HSE12 predicts that monoclinic BiSbSeTe2 (space group P2/m) (under uniaxial strain of +0.75% in the [010] direction) has a theoretical band gap of 0.6 eV. HSE12s gives rhombohedral BaRh2Sn (space group R-3m) (under uniaxial strain of -0.75% in the [0001] direction) a theoretical band gap of 0.0 eV. evGW0@r2SCAN gives orthorhombic ScZnAlO4 (space group Imma) a theoretical band gap of 5.9 eV. DD-r2SCANH predicts that cubic Sr3SbBr3 (space group Pm-3m) has a theoretical band gap of 2.9 eV. LDA (VWN) gives RhPtAs (space group F-43m) a theoretical band gap of 0.0 eV. LDA predicts that rhombohedral CoI3 (space group R-3) has a theoretical band gap of 0.6 eV. DD-r2SCANH predicts that SnSiO4 (space group I-4) (+4.5% biaxial strain in the (001) plane) has a theoretical band gap of 7.8 eV. r2SCAN+SOC gives hexagonal WPt5 (space group P-62m) (under uniaxial strain of +3% in the [1-100] direction) a theoretical band gap of 0.0 eV. HSEsol predicts that KNaMg2Si4O10F2 (space group C2/m) (-4.5% uniaxial strain along [100]) has a theoretical band gap of 7.2 eV. vdW-DF predicts that Cs2RbInF6 (space group R-3) has a theoretical band gap of 5.3 eV. Measurements on WB2 (P63/mmc) find a band gap of 0 eV (metallic, no gap). r2SCAN+SOC gives rhombohedral WB2 (space group R-3m) a theoretical band gap of 0.0 eV. PBEsol gives rhombohedral BaAl2As2 (space group R-3m) a theoretical band gap of 0.0 eV. LDA gives monoclinic Li2Sn2Se3 (space group C2/m) a theoretical band gap of 0.0 eV. WC predicts that rhombohedral CoCN2 (space group R-3m) has a theoretical band gap of 0.0 eV. r2SCAN gives monoclinic Cu2CdGeSSe3 (space group Cm) (at a pressure of 2 GPa) a theoretical band gap of 0.4 eV. PBEsol predicts that trigonal CsYHgBr6 (space group P312) (at a pressure of 1 GPa) has a theoretical band gap of 1.9 eV. In the lab, BaSnO3 (perovskite, Pm-3m) shows a band gap of 3.1 eV. HSE06 predicts that rhombohedral BaSnO3 (space group R-3) has a theoretical band gap of 4.4 eV. HSE06@PBE predicts that tetragonal InBN2 (space group P-4m2) (at a pressure of 4.5 GPa) has a theoretical band gap of 2.0 eV. r2SCAN predicts that PdCuIn2 (space group P4/mmm) has a theoretical band gap of 0.0 eV. As measured, unstrained Pt (Fm-3m) has a band gap of 0 eV (a metal, no gap). WC gives Pt ((110) plane strained biaxially by +0.5%) a theoretical band gap of 0.0 eV. HSE06 predicts that hexagonal NiGaO3 (space group P63/mmc) ((11-20) plane strained biaxially by -1%) (remark: doubtful) has a theoretical band gap of 1.0 eV. DD-PBE0 predicts that triclinic InBiTa2O8 (space group P-1) has a theoretical band gap of 4.7 eV. HSE06 predicts that trigonal SnSi3 (space group P3m1) ((0001) plane strained biaxially by +1.5%) has a theoretical band gap of 0.5 eV. MN12-SX predicts that trigonal LiZnSBr (space group P3m1) has a theoretical band gap of 3.5 eV. Measurements on unstrained AlN (phase not stated) find a band gap of 6.28 eV (5 K, direct, optical absorption). r2SCANh gives cubic AlN (space group Fm-3m) ((111) plane strained biaxially by -1%) a theoretical band gap of 6.3 eV. HSE03+SOC predicts that Sc2RuAl (space group Fm-3m) (on the lattice of Sc2RuCo) has a theoretical band gap of 0.0 eV. GW (G₀W₀@PBEsol) predicts that rock-salt ScSe (space group Fm-3m) has a theoretical band gap of 0.0 eV. HSE06 predicts that B2 AuMg ((001) plane strained biaxially by +2.25%) has a theoretical band gap of 0.0 eV. HISS+SOC predicts that InGa2B2As5 (space group R3m) (at 1.5 GPa) has a theoretical band gap of 0.5 eV. HSE06 gives tetragonal Ga2NAs (space group P-4m2) a theoretical band gap of 0.0 eV. HSE06 predicts that orthorhombic KHg2BSe2S2 (space group Pmn21) (lattice parameters set to AgHg2BSe2S2 values) has a theoretical band gap of 1.5 eV. WC gives CaRuZn2 (space group P4/mmm) a theoretical band gap of 0.0 eV.